Compound, Space group, Case, Method, Remark, Result, measured
CuH, P63mc, -, DFT-PBEsol, -, lowest optical phonon frequency at Γ (imaginary shown as negative) 93.38 1/cm, -
YNi2P2, Fddd, on the lattice of YNi2B2, DFT-PBEsol, -, density of states within about 0.2 eV of the Fermi energy 0.386 states/eV per atom, -
Co₃Pt₄Cu, P4/mmm, -, EAM (force field), -, elastic modulus C44 93.45 GPa; Voigt-Reuss-Hill Poisson ratio ν_VRH 0.371; polycrystalline longitudinal elastic wave velocity vl 4.331 km/s; vt (polycrystal) 1.958 km/s; ΘD (elastic) 280.6 K, -
1T-niobium disulfide, -, "ε_[1-100] = +1.2%, uniaxial", r2SCAN+D3(BJ), -, a-axis length 3.393 angstrom; c-axis length 5.853 angstrom; crystal density 4.502 g/cm^3; average nearest-neighbor distance 2.472 angstrom; min. S–1NN distance 2.472 angstrom; d_max from S to its first coordination shell 2.477 angstrom, "NbS2 (P-3m1): a = 3.42, c = 5.938 Å (film, 293 K, synchrotron powder XRD); unstrained NbS2 (phase not stated): density 4.4 g/cm³"
Cu4AgAl5, P4/mmm, "+2.4% uniaxial strain along [110], other dimensions held", DFT-HSE06, -, density of states within about 0.2 eV of the Fermi energy 0.258 states/eV per atom; elastic strain energy 5.170 meV atom⁻¹; longitudinal stress in uniaxial tension (+) or compression (−) 4.654 GPa, -
Ba₂Ni₄Sn₃Bi, P-4m2, -, DFT-HSE06, -, computed electronic band gap 0.00 eV, -
Ti₃Pd₂PtIn₃, P-62m, "ε_[0001] = +1.2%, uniaxial", DFT-r2SCAN, -, ⟨ε⊥⟩ -0.330 %, -
NaRhF₆, R-3, "biaxial ε∥ = -0.5%, (0001) plane", DFT-PBEsol, doubtful: the cell may not be fully relaxed, elastic strain energy 0.243 meV atom⁻¹, -
Ti₇Ni, Im-3m, -, BEEF-vdW, -, density of states within about 0.2 eV of the Fermi energy 2.090 states/eV per atom; GH 25.69 GPa; Young's modulus (Voigt–Reuss–Hill average) 71.71 GPa; elastic modulus C11 129.4 GPa; elastic modulus C12 107.0 GPa; elastic modulus C44 44.37 GPa, -
BaYCu₂Sn₂, P-3m1, -, AM05, -, enthalpy of formation -0.53 eV/atom, -
TiW4Si3C8, P3m1, -, DFT-PBEsol, -, density of states within about 0.4 eV of the Fermi energy 0.447 states/eV per atom, -
Pb3O4, P42/mbc, -3.6% uniaxial strain along [110], DFT-HSE06, -, computed lowest direct bandgap 2.072 eV, -
ordered RuSi₀.₅Ge₀.₅, P2₁, -, r2SCAN+SOC, doubtful: the gap is so narrow that the bands may be crossed or inverted, computed lowest direct bandgap 0.252 eV, "RuSi0.5Ge0.5 (alloy, P213): band gap 0.2 eV (electrical transport)"
Ce₂Se₂BrCl, P-4m2, "ε_[001] = +2%, uniaxial", DFT-PBEsol, -, ⟨ε⊥⟩ -0.465 %, -
BaCaScTiO6, F-43m, on the lattice of BaSrScTiO6, revTPSS, -, density of states within about 0.2 eV of the Fermi energy 0.577 states/eV per atom, -
Ru₅Rh, C2/m, -, WC, -, density of states within about 0.4 eV of the Fermi energy 0.889 states/eV per atom, -